Simulation summary

[r2SCAN] MgZn2O3 (I4/mmm, No. 139), pressurized to 3 GPa: direction-averaged lattice contribution to the thermal conductivity at room temperature = 17.44 W/mK, κ_L perpendicular to c at room temperature = 19.07 W/mK, Tr(κ_L)/3 at room temperature with zero isotopic mass variance = 17.76 W/mK
[PET-MAD-S 1.6+D3(BJ) (machine-learned potential)] trigonal elemental selenium: direction-averaged lattice contribution to the thermal conductivity at room temperature = 1.357 W/mK, κ_L perpendicular to c at room temperature = 0.477 W/mK, κ_ph ∥ c at room temperature = 3.117 W/mK, Tr(κ_L)/3 at room temperature with zero isotopic mass variance = 1.374 W/mK; vs measured: thermal conductivity = 2.04 W/(m K) (300 K), thermal conductivity = 1.31 W/(m K) (gray (trigonal), in the basal plane, 298 K), thermal conductivity = 4.52 W/(m K) (gray, along c, 300 K)
[PET-OMat-S (machine-learned potential)] barium sulphide (P6_3/mmc, No. 194): direction-averaged lattice contribution to the thermal conductivity at room temperature = 3.841 W/mK, κ_L perpendicular to c at room temperature = 3.633 W/mK, κ_ph ∥ c at room temperature = 4.255 W/mK, Tr(κ_L)/3 at room temperature with zero isotopic mass variance = 3.856 W/mK
[PET-OMat-S (machine-learned potential)] Al2BP2As (I-4m2, No. 119), uniaxially strained by +1% along [100]: direction-averaged lattice contribution to the thermal conductivity at room temperature = 23.88 W/mK, κ_L perpendicular to c at room temperature = 27.97 W/mK, Tr(κ_L)/3 at room temperature with zero isotopic mass variance = 23.99 W/mK
[PET-MAD-S 1.6 (machine-learned potential)] cadmoselite (cadmium(II) selenide), applied [1-100]–[0001] shear of +3.38%: direction-averaged lattice contribution to the thermal conductivity at room temperature = 6.632 W/mK, κ_L perpendicular to c at room temperature = 6.570 W/mK, κ_ph ∥ c at room temperature = 6.756 W/mK, Tr(κ_L)/3 at room temperature with zero isotopic mass variance = 6.781 W/mK; vs measured: unstrained CdSe (P63mc): thermal conductivity = 0.063 W/(cm K), or 6.3 W/(m K) (300 K); unstrained CdSe (hexagonal, P63mc): thermal conductivity = 6.9 W/(m K) (single crystal, along c); unstrained CdSe (hexagonal, point group 6mm, P63mc): thermal conductivity = 6.2 W/(m K) (single crystal, in the basal plane, 293 K)
[r2SCAN] zinc orthosilicate (I-42m, No. 121): direction-averaged lattice contribution to the thermal conductivity at room temperature = 18.50 W/mK, κ_L perpendicular to c at room temperature = 15.99 W/mK, Tr(κ_L)/3 at room temperature with zero isotopic mass variance = 19.28 W/mK
[PBEsol] tetragonal hafnium dioxide, pressurized to 7.5 GPa (remark: doubtful: two programs disagree under PBEsol): direction-averaged lattice contribution to the thermal conductivity at room temperature = 7.567 W/mK, κ_L perpendicular to c at room temperature = 8.263 W/mK, κ_ph ∥ c at room temperature = 6.176 W/mK, Tr(κ_L)/3 at room temperature with zero isotopic mass variance = 7.577 W/mK; vs measured: HfO2 (phase not stated) at ambient pressure: thermal conductivity = 1.73 W/(m K) (ceramic, density 9.0 g/cm3), thermal conductivity = 1.67 W/(m K) (311 K), thermal conductivity = 1.14 W/(m K) (298 to 698 K)
[PET-OMAD-S (machine-learned potential)] stannite-type CuZn2GaSe4: direction-averaged lattice contribution to the thermal conductivity at room temperature = 9.509 W/mK, κ_L perpendicular to c at room temperature = 9.399 W/mK, κ_ph ∥ c at room temperature = 9.727 W/mK, Tr(κ_L)/3 at room temperature with zero isotopic mass variance = 9.712 W/mK
[PET-MAD-S 1.6 (machine-learned potential)] ordered InAs0.5Sb0.5 (Pmm2, No. 25): direction-averaged lattice contribution to the thermal conductivity at room temperature = 9.437 W/mK, Tr(κ_L)/3 at room temperature with zero isotopic mass variance = 9.462 W/mK
[PET-MAD-S 1.6+D3(BJ) (machine-learned potential)] wurtzite zinc telluride, applied [0001]–[1-100] shear of +2.25%: direction-averaged lattice contribution to the thermal conductivity at room temperature = 27.42 W/mK, κ_L perpendicular to c at room temperature = 27.09 W/mK, κ_ph ∥ c at room temperature = 28.09 W/mK, Tr(κ_L)/3 at room temperature with zero isotopic mass variance = 28.73 W/mK; vs measured: unstrained ZnTe (F-43m): thermal conductivity = 18 W/(m K) (300 K); unstrained ZnTe (cubic, F-43m): thermal conductivity = 0.18 W/(cm K) (300 K)
[PET-OMAD-S (machine-learned potential)] InAl3P2As2 (P-4m2), +1% uniaxial strain along [110]: direction-averaged lattice contribution to the thermal conductivity at room temperature = 14.53 W/mK, κ_L perpendicular to c at room temperature = 17.66 W/mK, κ_ph ∥ c at room temperature = 8.282 W/mK, Tr(κ_L)/3 at room temperature with zero isotopic mass variance = 14.54 W/mK
[PET-OMat-S (machine-learned potential)] Al3BP3As (Pmm2, No. 25), +0.5% (001) biaxial strain: direction-averaged lattice contribution to the thermal conductivity at room temperature = 28.09 W/mK, Tr(κ_L)/3 at room temperature with zero isotopic mass variance = 28.18 W/mK
[PET-OMat-S (machine-learned potential)] Mg3Zn2O5 (Immm), at 4 GPa: direction-averaged lattice contribution to the thermal conductivity at room temperature = 10.61 W/mK, Tr(κ_L)/3 at room temperature with zero isotopic mass variance = 10.82 W/mK
[PET-MAD-S 1.6 (machine-learned potential)] barium triselenide (P-42_1m, No. 113): direction-averaged lattice contribution to the thermal conductivity at room temperature = 0.883 W/mK, κ_L perpendicular to c at room temperature = 0.899 W/mK, κ_ph ∥ c at room temperature = 0.850 W/mK, Tr(κ_L)/3 at room temperature with zero isotopic mass variance = 0.885 W/mK; vs measured: thermal conductivity = 1.07 W/(m K) (polycrystal, 295 K, total thermal conductivity of a semiconductor)
[PET-OMat-S (machine-learned potential)] chalcostibite copper antimony disulphide (Pnma, No. 62): direction-averaged lattice contribution to the thermal conductivity at room temperature = 2.495 W/mK, Tr(κ_L)/3 at room temperature with zero isotopic mass variance = 2.501 W/mK; vs measured: thermal conductivity = 1.5 W/(m K) (300 K)
[PET-MAD-S 1.6+D3(BJ) (machine-learned potential)] InGaAlN3 (P3m1, No. 156), pressurized to 5 GPa: direction-averaged lattice contribution to the thermal conductivity at room temperature = 77.05 W/mK, κ_L perpendicular to c at room temperature = 91.00 W/mK, κ_ph ∥ c at room temperature = 49.15 W/mK, Tr(κ_L)/3 at room temperature with zero isotopic mass variance = 79.57 W/mK